r²SCAN run on CuZr [Pm-3m, cubic] finished: site magnetic moment (max.) = 0.41 Bohr magnetons, spontaneous magnetization = 0.26 T, magnitude of the spin polarization at the Fermi level = 6 %, E(lowest non-FM order) − E(FM) = 13 meV per magnetic atom
r²SCAN run on CoMgSb [F-43m, cubic] finished: site magnetic moment (max.) = 0.95 Bohr magnetons, spontaneous magnetization = 0.00 T, magnitude of the spin polarization at the Fermi level = 0.0 %, E(lowest non-FM order) − E(FM) = -18.7 meV per magnetic atom
r²SCAN run on Zr2CoCu [Fm-3m] finished: site magnetic moment (max.) = 1.57 Bohr magnetons, spontaneous magnetization = 0.06 T, magnitude of the spin polarization at the Fermi level = 18 %, E(lowest non-FM order) − E(FM) = 47 meV per magnetic atom
r2SCAN+rVV10 run on CuLaP [P-6m2, hexagonal] finished: site magnetic moment (max.) = 0.19 Bohr magnetons, spontaneous magnetization = 0.12 T, magnitude of the spin polarization at the Fermi level = 42 %, E(lowest non-FM order) − E(FM) = 20 meV per magnetic atom
r²SCAN run on ReTaTi2 [Fm-3m, cubic] finished: site magnetic moment (max.) = 0.46 Bohr magnetons, spontaneous magnetization = 0.00 T, magnitude of the spin polarization at the Fermi level = 0.0 %, E(lowest non-FM order) − E(FM) = -8 meV per magnetic atom
GGA-PBE run on Fe3Si [Pm-3m, cubic] finished: site magnetic moment (max.) = 2.13 Bohr magnetons, spontaneous magnetization = 1.59 T, magnitude of the spin polarization at the Fermi level = 71 %, E(lowest non-FM order) − E(FM) = 32 meV per magnetic atom; vs observed: Fe3Si (DO3 ordered, Fm-3m): ordered moment 1.35 μB (for Fe, polarized neutron diffraction); Fe3Si (Fm-3m): saturation magnetisation 1.24 T
r²SCAN run on NiLa2GeP [P63/mmc, hexagonal] (remark: the magnetic order is undecided) finished: site magnetic moment (max.) = 0.25 Bohr magnetons, spontaneous magnetization = 0.04 T, magnitude of the spin polarization at the Fermi level = 51 %, E(lowest non-FM order) − E(FM) = 1 meV per magnetic atom
r²SCAN run on Ga3Co2 [P-3m1, trigonal] (remark: the magnetic order is undecided) finished: site magnetic moment (max.) = 0.71 Bohr magnetons, spontaneous magnetization = 0.23 T, magnitude of the spin polarization at the Fermi level = 43 %, E(lowest non-FM order) − E(FM) = 1 meV per magnetic atom
r²SCAN run on Fe2ThSi2 [I4/mmm, tetragonal] finished: site magnetic moment (max.) = 2.31 Bohr magnetons, spontaneous magnetization = 0.00 T, magnitude of the spin polarization at the Fermi level = 0.0 %, E(lowest non-FM order) − E(FM) = -43.4 meV per magnetic atom
r2SCAN+rVV10 run on ruthenarsenite (RuAs) finished: site magnetic moment (max.) = 0.32 Bohr magnetons, spontaneous magnetization = 0.00 T, magnitude of the spin polarization at the Fermi level = 0.0 %, E(lowest non-FM order) − E(FM) = -12.9 meV per magnetic atom
r2SCAN+U run on VLiNa2F6 [C2/m, monoclinic] (remark: the magnetic order is undecided) finished: site magnetic moment (max.) = 1.53 Bohr magnetons, spontaneous magnetization = 0.21 T, E(lowest non-FM order) − E(FM) = 0.0 meV per magnetic atom
r²SCAN run on MnCuTlS2 [I-4m2, tetragonal] finished: site magnetic moment (max.) = 3.92 Bohr magnetons, spontaneous magnetization = 0.00 T, E(lowest non-FM order) − E(FM) = -177 meV per magnetic atom
r²SCAN run on LaNi2 [Cmmm] (remark: the magnetic order is undecided) finished: site magnetic moment (max.) = 0.25 Bohr magnetons, spontaneous magnetization = 0.00 T, magnitude of the spin polarization at the Fermi level = 0.0 %, E(lowest non-FM order) − E(FM) = -1.4 meV per magnetic atom
r²SCAN run on Li5BaCu3 [P6/mmm] finished: site magnetic moment (max.) = 0.14 Bohr magnetons, spontaneous magnetization = 0.05 T, magnitude of the spin polarization at the Fermi level = 16 %, E(lowest non-FM order) − E(FM) = 35 meV per magnetic atom
r2SCAN+U run on TiNi2Li2O5 [P-1, triclinic] (remark: the magnetic order is undecided) finished: site magnetic moment (max.) = 1.67 Bohr magnetons, spontaneous magnetization = 0.26 T, E(lowest non-FM order) − E(FM) = -37 meV per magnetic atom
r2SCAN+rVV10 run on chalcopyrite-type FeCuSe2 finished: site magnetic moment (max.) = 3.41 Bohr magnetons, spontaneous magnetization = 0.00 T, E(lowest non-FM order) − E(FM) = -351 meV per magnetic atom
r²SCAN run on Ti3As [Pm-3n, cubic] finished: site magnetic moment (max.) = 0.53 Bohr magnetons, spontaneous magnetization = 0.43 T, magnitude of the spin polarization at the Fermi level = 15 %, E(lowest non-FM order) − E(FM) = 7.4 meV per magnetic atom
r2SCAN+rVV10 run on Mn2PbAs2 [P-3m1] finished: site magnetic moment (max.) = 4.02 Bohr magnetons, spontaneous magnetization = 0.00 T, E(lowest non-FM order) − E(FM) = -296 meV per magnetic atom
r²SCAN run on HgNi3KS2 [R-3m, rhombohedral] (remark: the magnetic order is undecided) finished: site magnetic moment (max.) = 0.07 Bohr magnetons, spontaneous magnetization = 0.00 T, magnitude of the spin polarization at the Fermi level = 0.0 %, E(lowest non-FM order) − E(FM) = -0.8 meV per magnetic atom
r2SCAN+rVV10 run on Sn3Th3La2C [P63/mcm, hexagonal] finished: site magnetic moment (max.) = 0.14 Bohr magnetons, spontaneous magnetization = 0.03 T, magnitude of the spin polarization at the Fermi level = 5 %, E(lowest non-FM order) − E(FM) = 6 meV per magnetic atom
r²SCAN run on UBC [Cmcm] finished: site magnetic moment (max.) = 0.96 Bohr magnetons, spontaneous magnetization = 0.00 T, magnitude of the spin polarization at the Fermi level = 0.0 %, E(lowest non-FM order) − E(FM) = -23 meV per magnetic atom
r2SCAN+U run on kotoite-type Mn3B2O6 (remark: the magnetic order is undecided) finished: site magnetic moment (max.) = 4.25 Bohr magnetons, spontaneous magnetization = 0.00 T, E(lowest non-FM order) − E(FM) = -20 meV per magnetic atom
r²SCAN run on Co2Y3Ge3 [Cmcm, orthorhombic] finished: site magnetic moment (max.) = 1.32 Bohr magnetons, spontaneous magnetization = 0.00 T, magnitude of the spin polarization at the Fermi level = 0.0 %, E(lowest non-FM order) − E(FM) = -5 meV per magnetic atom
r²SCAN run on PrN2 [I4/mmm, tetragonal] (remark: 4f moments left out) finished: site magnetic moment (max.) = 0.14 Bohr magnetons, spontaneous magnetization = 0.16 T, magnitude of the spin polarization at the Fermi level = 15 %, E(lowest non-FM order) − E(FM) = 4 meV per magnetic atom
r²SCAN run on MoLiN2 [R3m, rhombohedral] (remark: the magnetic order is undecided) finished: site magnetic moment (max.) = 0.12 Bohr magnetons, spontaneous magnetization = 0.09 T, magnitude of the spin polarization at the Fermi level = 32 %, E(lowest non-FM order) − E(FM) = 2 meV per magnetic atom
r2SCAN+U run on CoNi3O4 [Cmmm, orthorhombic] finished: site magnetic moment (max.) = 2.58 Bohr magnetons, spontaneous magnetization = 0.16 T, E(lowest non-FM order) − E(FM) = -98 meV per magnetic atom